Task: estimate the r2SCAN+U result for manganese tellurite (#62).
Answer: r2SCAN+U BTE phonon MFP at 50% thermal conductivity accumulation at 300 K 12.8 nm and 4-phonon to total scattering rate ratio τ_4ph⁻¹/τ_tot⁻¹ for heat-carrying modes (phonon BTE, r2SCAN+U, 300 K) 8.0 %

Q: What does r²SCAN give for Y3Pd6Zn2 (#229)?
A: The formation energy from the elements is -0.80 eV atom⁻¹.

Task: estimate the HSE06 result for perovskite strontium hafnium sulfide.
Answer: calculated bandgap 2.32 eV

Q: What does r²SCAN give for Zr3Ru (#123)?
A: The volumetric mass density is 7.73 g/cm3, the energy above the lowest-energy combination of other phases is 43 meV/atom, the energy of cohesion is 6.16 eV atom⁻¹ and the electronic DOS g(E_F) is 0.87 per eV per atom.

Q: What does an independent-particle absorption spectrum (r2SCAN+rVV10, shifted to HSE06's gap) give for Sb2AsS2 (C2/m) (gap: HSE06, wavelength: 589, thickness: 500)?
A: The calculated offset of the absorption edge above E_g is 0.26 eV, the n(589 nm) is 4.36 and the birefringence at 589 nm is 1.149.

Experiment gives NbO(PO4) (P4/n) a volume of 11.97 Å³/atom (298 K, diffraction).
Q: What does r²SCAN give for niobyl phosphate (#9)?
A: The V/N is 12.9 Å³/atom.

Q: What does r2SCAN+rVV10 give for sodium orthothioborate (#15)?
A: The net magnetization is 0.00 Bohr magnetons per atom.

Task: estimate the derived from AMSET without the carriers' screening of phonons (r2SCAN's bands fitted to HSE06's, with spin-orbit coupling), and from the phonons' Boltzmann equation (r2SCAN) result for Zn5TeSe4 (#119).
Answer: dimensionless figure of merit at 900 K, optimized over hole concentration, with the phonon thermal conductivity scaled from 300 K 0.332

Q: What does r2SCAN+rVV10 give for tetragonal ZrOS (P4/nmm)?
A: The shear modulus G is 96 GPa and the Young modulus is 246 GPa.

Q: What does strained cells' stresses (r2SCAN+D4) give for As2Te2Se (#166) (temperature: 900, carriers: electrons, doping: 19)?
A: The AMSET input longitudinal modulus is 62 GPa.

Task: estimate the r2SCAN+rVV10 result for Laves phase RbBi2(111) surface.
Answer: specific surface energy 0.37 J/m^2

Q: What does HSE06 give for (H3O)2TiF6 (#92)?
A: The calculated bandgap is 7.12 eV.

Q: What does TASK give for AgZn2InTe4 (#121)?
A: The TASK-calculated energy separation between the lowest direct gap and the fundamental gap is 0.00 eV.

Q: What does DD-RSH-CAM with spin-orbit coupling give for Cd2GeTe4 (#82)?
A: The calculated difference between the lowest direct and fundamental band gaps (E_dir − E_g) in DD-RSH-CAM is 0.00 eV.

Task: estimate the r2SCAN+rVV10 result for Ti8C3N4 (#12).
Answer: volumetric mass density 5.10 g/cm3, energy above the lowest-energy combination of other phases 25 meV/atom, energy of cohesion 7.00 eV atom⁻¹ and electronic DOS g(E_F) 0.26 per eV per atom

Task: estimate the strained cells' levels (r2SCAN, without spin-orbit coupling) result for Mg2Cd3TeS4 (#36) (temperature: 900, bands: hse06, carriers: electrons, doping: 19).
Answer: conduction-band deformation potential 3.5 eV

Q: What does r²SCAN give for Mn3CrSe6 (#148)?
A: The V/N is 21.1 Å³/atom.

Task: estimate the r2SCAN+rVV10 result for ZnNb2SbTe3 (#6).
Answer: shear modulus G 35 GPa and Young modulus 89 GPa

Q: What does r²SCAN give for Pt2Si (I4/mmm) (substrate: Si(001))?
A: The in-plane strain for the best simple epitaxial match to the silicon (001) substrate is 2.4 %, the misfit strain for the best symmetry-preserving match to Si(001) is 2.4 %, the epitaxial strain on Si(001) (best simple symmetry-preserving lattice match) is 2.4 % and the smallest commensurate supercell area on Si(001) with at most 2% strain is 163 Å².

Experiment gives SmZn2 (Imma) a volume of 21.01 Å³/atom (diffraction).
Task: estimate the r²SCAN result for SmZn2 (#74).
Answer: V/N 20.6 Å³/atom

Task: estimate the r²SCAN result for Ca2Pd2Bi (#127).
Answer: volumetric mass density 7.22 g/cm3, energy above the lowest-energy combination of other phases 113 meV/atom, energy of cohesion 3.66 eV atom⁻¹ and electronic DOS g(E_F) 0.48 per eV per atom

Task: estimate the r2SCAN, with independent particles result for vanadium (#229).
Answer: film k at 248 nm 3.68 and film RI at 248 nm 1.03

Measurements on AgSbTe2 (P4/mmm) find a volume of 27.91 Å³/atom (293 K, diffraction).
Task: estimate the r2SCAN+rVV10 result for silver antimony telluride (#166).
Answer: V/N 27.8 Å³/atom

Task: estimate the r²SCAN result for Al2GeTe(101) surface (#122) (remark: may be polar).
Answer: specific surface energy 0.79 J/m^2

Q: What does HSE06 give for NaNb3O6 (#71)?
A: The calculated direct band gap is 0.93 eV, the calculated electronic band gap E_g with SOC included is 0.29 eV, the volumetric mass density is 5.58 g/cm3 and the energy above the lowest-energy combination of other phases is -29 meV/atom.

Q: What does linear response in r2SCAN give for BaNi8P4 (#87)?
A: The r2SCAN electron-phonon coupling constant λ including any spin-orbit correction is 0.37.

Q: What does r²SCAN give for La4Cu3Bi8 (P-42m)?
A: The net magnetization is 0.00 Bohr magnetons per atom.

Q: What does HSE06 give for GeNb2O6 (#15)?
A: The calculated direct band gap is 2.95 eV, the calculated electronic band gap E_g with SOC included is 2.88 eV, the volumetric mass density is 5.18 g/cm3 and the energy above the lowest-energy combination of other phases is 38 meV/atom.

Q: What does anisotropic Eliashberg theory in r2SCAN give for ZrNb2C3 (Immm)?
A: The Tc within anisotropic Migdal-Eliashberg theory at the r2SCAN level is 9.6 K.

Q: What does r2SCAN+U give for La2MgNiO6 (#12)?
A: The V/N is 11.4 Å³/atom.

Q: What does r²SCAN give for YSc2Sb (#63)?
A: The formation energy from the elements is -0.74 eV atom⁻¹.

Q: What does r2SCAN+rVV10 give for Cu2CdGeSe3S (#8)?
A: The bulk modulus B is 70 GPa.